{"formula": "BiInO3", "sg": "R-3", "xc": "r²SCAN", "V/N [Å^3/atom]": 14.3, "measured": "BiInO3 (Pna21): volume = 13.99 Å³/atom (diffraction)"}
{"formula": "HgCaBaP2", "sg": "Cmc2_1", "xc": "r2SCAN+rVV10", "energy separation between the two highest valence bands [eV]": 0.11}
{"formula": "UNpO5", "sg": "C2/c", "xc": "r²SCAN", "calculated minimum direct energy gap [eV]": 0.62, "calculated band gap in the presence of spin-orbit coupling [eV]": 0.37}
{"formula": "ZnGdKTe3", "sg": "Cmcm", "xc": "r2SCAN+rVV10", "distance to the convex hull [meV/atom]": 15, "cohesive energy of the solid [eV atom⁻¹]": 3.66, "ρ [g/cm3]": 5.45, "formation energy per atom including spin-orbit coupling [eV atom⁻¹]": -1.248}
{"formula": "MoCaSr2O6", "sg": "Fm-3m", "xc": "r²SCAN", "principal EFG component Vzz at the Sr site [×10²¹ V/m²]": 0.00, "principal EFG component Vzz at the Ca site [×10²¹ V/m²]": 0.00, "principal EFG component Vzz at the Mo site [×10²¹ V/m²]": 0.00, "principal EFG component Vzz at the O site [×10²¹ V/m²]": -1.45, "quadrupole asymmetry parameter for oxygen": 0.00, "magnitude of e²qQ/h at the O site [MHz]": 0.896}
{"formula": "VFeLi4Te2O12", "sg": "P1", "xc": "r2SCAN+U", "abs(m_spin) on Fe (SOC) [μ_B]": 3.96}
{"formula": "SnAlTi4", "sg": "C2/m", "xc": "r²SCAN", "number of electrons in occupied 3d states per Ti atom": 2.9, "barycentre of the filled part of the Ti 3d band referenced to the Fermi energy [eV]": -1.21, "number of electrons in occupied 3p states per Al atom": 2.6, "barycentre of the filled part of the Al 3p band referenced to the Fermi energy [eV]": -2.47, "number of electrons in occupied 5s states per Sn atom": 1.3, "barycentre of the filled part of the Sn 5s band referenced to the Fermi energy [eV]": -8.21}
{"formula": "RhRu4Sc5", "sg": "P4/mmm", "xc": "r²SCAN", "mean imaginary dielectric constant ε₂ due to interband transitions at wavelengths of 800 to 2500 nm": 12}